We ran PBEsol on TiSi3O8 (space group Cmmm) and found that its harmonic average of the effective mass of holes over crystal directions is 1.496 m_0.
When Mn2PtZn (space group P4/mmm) is calculated with PBE, the magnetic moment per atom is 0.00 μB per atom.
When In2Hf2O7 (space group C2/m) (at 6 GPa) is calculated with PBEsol, the electron effective mass is 0.19 m_0.
We ran vdW-DF2 on pyrite-type PtSb2 (remark: without LO-TO splitting) and found that its highest Γ-point phonon frequency is 169 1/cm. In the lab, it shows a highest zone-centre phonon of 202 cm⁻¹ (single crystal, 295 K, far-infrared reflectivity).